Pt3SeS5 (P3m1) by rev-vdW-DF2 → density of states within about 0.2 eV of the Fermi level 0.055 states/eV per atom
ordered Hf0.5Ti0.5N (C2/m), biaxially strained by +1.6% in the (001) plane by PBE → density of states within about 0.2 eV of the Fermi level 0.440 states/eV per atom, energy relative to the unstrained cell 8.848 meV/atom, mean in-plane stress, positive in tension 8.018 GPa
ReMoS2Te2 (P-6m2), at 3 GPa by LDA → density of states within about 0.2 eV of the Fermi level 0.416 states/eV per atom
Al2Ga2N3As (Cm), biaxially strained by +2% in the (010) plane by PBEsol → density of states within about 0.2 eV of the Fermi level 0.079 states/eV per atom
Al5CuW2 (P4/mmm) by PBE → density of states within about 0.2 eV of the Fermi level 0.123 states/eV per atom
Nb5C2N3 (R-3m) by PBE → density of states within about 0.2 eV of the Fermi level 0.434 states/eV per atom
Hf3P2S3 (P-62m) by r²SCAN+rVV10 → density of states within about 0.2 eV of the Fermi level 0.124 states/eV per atom
hcp Zn (P63/mmc), +2.25% biaxial strain in the (11-20) plane by r2SCAN → density of states within about 0.2 eV of the Fermi level 0.188 states/eV per atom, mean Fermi velocity 14.26 10⁵ m/s, mean in-plane stress, positive in tension 3.873 GPa
NiHfSi2 (Pmn21), +1.5% strain applied along the [100] axis by PBE → density of states within about 0.2 eV of the Fermi level 0.290 states/eV per atom, energy relative to the unstrained cell 1.555 meV/atom, uniaxial stress, positive in tension 2.482 GPa
TaNb2WC4 (Pmm2), +1.5% biaxial strain in the (001) plane by PBE → density of states within about 0.2 eV of the Fermi level 0.652 states/eV per atom
Al3N2Sb (P3m1) by PBEsol (remark: doubtful) → density of states within about 0.2 eV of the Fermi level 0.169 states/eV per atom
fcc Ni, biaxially strained by +2.4% in the (111) plane by AM05 → density of states within about 0.2 eV of the Fermi level 1.691 states/eV per atom, mean Fermi velocity 2.837 10⁵ m/s, spin polarisation near the Fermi level -79.32 %, largest spin moment on one atom 0.672 μB, energy relative to the unstrained cell 17.26 meV/atom [lab value: unstrained Ni (Fm-3m): ordered moment = 0.62 μB (for Ni, neutron scattering)]
ReTiS4 (P-6m2), at 4 GPa by rev-vdW-DF2 → density of states within about 0.2 eV of the Fermi level 0.753 states/eV per atom
SnCdO2 (P4/nmm) by r2SCAN → density of states within about 0.2 eV of the Fermi level 0.168 states/eV per atom
Ba2BiTaO6 (P4/mmm), at 12 GPa by PBE → density of states within about 0.2 eV of the Fermi level 0.106 states/eV per atom
ordered PdGe0.5Si0.5 (C222) by LDA → density of states within about 0.2 eV of the Fermi level 0.383 states/eV per atom, mean Fermi velocity 5.457 10⁵ m/s
SnCa (Cmcm) by LDA → density of states within about 0.2 eV of the Fermi level 0.509 states/eV per atom
AlHfCaSrO6 (F-43m) by r2SCAN → density of states within about 0.2 eV of the Fermi level 0.440 states/eV per atom
Ru2GdSi2 (I4/mmm) by r2SCAN → density of states within about 0.2 eV of the Fermi level 0.463 states/eV per atom, spin polarisation near the Fermi level -9.56 %, largest spin moment on one atom 6.832 μB [lab value: ordered moment = 6.98 μB (tetragonal ThCr2Si2-type, for Gd, 5 K, neutron powder diffraction)]
AlTi2N (P63/mmc), -2.4% equibiaxial strain in (0001), other strain components zero by r2SCAN → density of states within about 0.2 eV of the Fermi level 0.436 states/eV per atom
rock-salt ZrN (Fm-3m) by LDA (VWN) → density of states within about 0.2 eV of the Fermi level 0.327 states/eV per atom, mean Fermi velocity 10.35 10⁵ m/s
OsMgSr2O6 (Fm-3m) by PBE → density of states within about 0.2 eV of the Fermi level 0.351 states/eV per atom, spin polarisation near the Fermi level 76.49 %, largest spin moment on one atom 1.267 μB
WVC2 (Pmm2) by PBEsol → density of states within about 0.2 eV of the Fermi level 0.733 states/eV per atom, mean Fermi velocity 3.044 10⁵ m/s
FeLiH4 (Cmmm) by WC → density of states within about 0.2 eV of the Fermi level 0.429 states/eV per atom, spin polarisation near the Fermi level -85.28 %, largest spin moment on one atom 1.707 μB